Computed values

Q: What does r2SCAN meta-GGA give for MnBaLiSb2 in I-4m2, No. 119?
A: The density is 5.38 g/cm³, the energy above competing phases is 38 meV/atom, the cohesive energy is 3.20 eV/atom and the states at Fermi level is 0.20 per eV per atom.

When Mn2CaO4 (marokite, Pbcm) is measured, the density is 4.63 g/cm³ (single crystal, X-ray density).
Q: What does r2SCAN+U+rVV10 give for Mn2CaO4 in C222_1, No. 20?
A: The density is 4.73 g/cm³.

Q: What does r2SCAN meta-GGA give for Re2W2ScB5 in Cmcm, No. 63?
A: The formation energy is -0.46 eV/atom.

Task: estimate the r2SCAN meta-GGA result for Li2Mg2W2O9 in P-3c1.
Answer: formation energy -2.56 eV/atom

Q: What does DFT-LDA give for Ru3MnP2 in Pmn2_1, No. 31?
A: The magnetic moment is 0.00 μB/atom.

Task: estimate the r2SCAN+rVV10 result for Mo2Na3Br9 in P-62m, No. 189.
Answer: formation energy -1.15 eV/atom

Q: What does r2SCAN+rVV10 give for calcium orthoplumbate in Pbam, No. 55?
A: The density is 6.11 g/cm³, the energy above competing phases is -46 meV/atom and the cohesive energy is 5.13 eV/atom.

Q: What does HSEsol give for Rb2TiTeS2 in Cmcm?
A: The magnetic moment is 0.00 μB/atom.

As measured, LaFeO3 (Pnma) has a density of 6.705 g/cm³ (orthorhombic perovskite, Pbnm, powder, XRD Rietveld refinement).
Q: What does HSE06 hybrid DFT give for orthorhombic lanthanum orthoferrite?
A: The computed least direct gap is 3.64 eV, the density is 6.65 g/cm³ and the energy above competing phases is -57 meV/atom.

Task: estimate the HSE06 hybrid DFT result for MgBiO2Br in P4mm, No. 99.
Answer: computed band gap 3.30 eV

Task: estimate the DFT (PBE) result for Hf2Ir5Cu in P4/mmm.
Answer: computed band gap 0.00 eV

Task: estimate the G0W0 with spin-orbit coupling result for LuOCl in C2/m.
Answer: computed band gap 6.69 eV

Q: What does r2SCAN+rVV10 give for Bi2Pb2O4Te in I4_1/amd, No. 141?
A: The computed band gap is 0.93 eV.

Task: estimate the r2SCAN+rVV10 result for lithium hydrogen sulfide in Pmc2_1, No. 26.
Answer: magnetic moment 0.00 μB/atom

Experiment gives NiTi2 (Fd-3m) a volume of 14.94 Å³/atom (diffraction).
Task: estimate the DFT (PBE) result for NiTi2 in I4/mcm, No. 140.
Answer: volume 14.9 Å³/atom

Q: What does DFT (PBE) give for MnRb3O4 in I-42m, No. 121?
A: The volume is 21.7 Å³/atom.

Q: What does r2SCAN meta-GGA give for Sn2Ni2Ac in I4/mmm, No. 139?
A: The formation energy is -0.51 eV/atom.

In experiments on GdC2 (I4/mmm), the formation enthalpy is -25 kcal/mol (298 K).
Q: What does DFT (PBE) give for GdC2 in P42/mnm?
A: The formation energy is -0.06 eV/atom.

Task: estimate the DD-r2SCANH result for cubic potassium hexafluoroaluminate.
Answer: excess of the least direct gap over the band gap by DD-r2SCANH 0.00 eV

Q: What does r2SCAN meta-GGA give for ThRu3B2 in P6/mmm (no spin)?
A: The formation energy is -0.55 eV/atom.

Task: estimate the DFT (PBEsol) result for ReRuO4 in P2/c, No. 13.
Answer: volume 10.2 Å³/atom

Q: What does r2SCAN meta-GGA give for KSiSb in P6_3mc, No. 186?
A: The formation energy is -0.20 eV/atom.

Q: What does r2SCAN meta-GGA give for LiSrBi in P63/mmc?
A: The formation energy is -1.00 eV/atom.

Task: estimate the r2SCAN meta-GGA result for Ni6Si2As in P-62m.
Answer: magnetic moment 0.00 μB/atom

Q: What does r2SCAN meta-GGA give for AgBi2VO6 in Cm?
A: The formation energy is -1.60 eV/atom.

Task: estimate the HSE06 hybrid DFT result for ThFe4Sm3O12 in Pm, No. 6 (remark: 4f levels left out).
Answer: computed band gap 0.00 eV

Task: estimate the r2SCAN meta-GGA result for BaCu2CdC6N6 in P1, No. 1.
Answer: formation energy 0.10 eV/atom

Q: What does r2SCAN+rVV10 give for barium zirconium selenide in Pnma, No. 62?
A: The bulk modulus is 65 GPa.

Q: What does DFT (PBE) give for Sm2S2IBr in Pc, No. 7?
A: The formation energy is -1.89 eV/atom.

Task: estimate the r2SCAN meta-GGA result for SrNi5Ga3 in Cmcm.
Answer: density 7.19 g/cm³, energy above competing phases 41 meV/atom, cohesive energy 4.06 eV/atom and states at Fermi level 0.46 per eV per atom

When Sr2Cu6P5 (I4/mmm) is measured, the volume is 16.06 Å³/atom (293 K, diffraction).
Q: What does DFT (PBE) give for Sr2Cu6P5 in I4/mmm?
A: The volume is 16.1 Å³/atom.

Q: What does DFT (PBE) give for PbBa3S in R-3, No. 148?
A: The density is 4.66 g/cm³, the energy above competing phases is 170 meV/atom, the cohesive energy is 3.35 eV/atom and the states at Fermi level is 0.25 per eV per atom.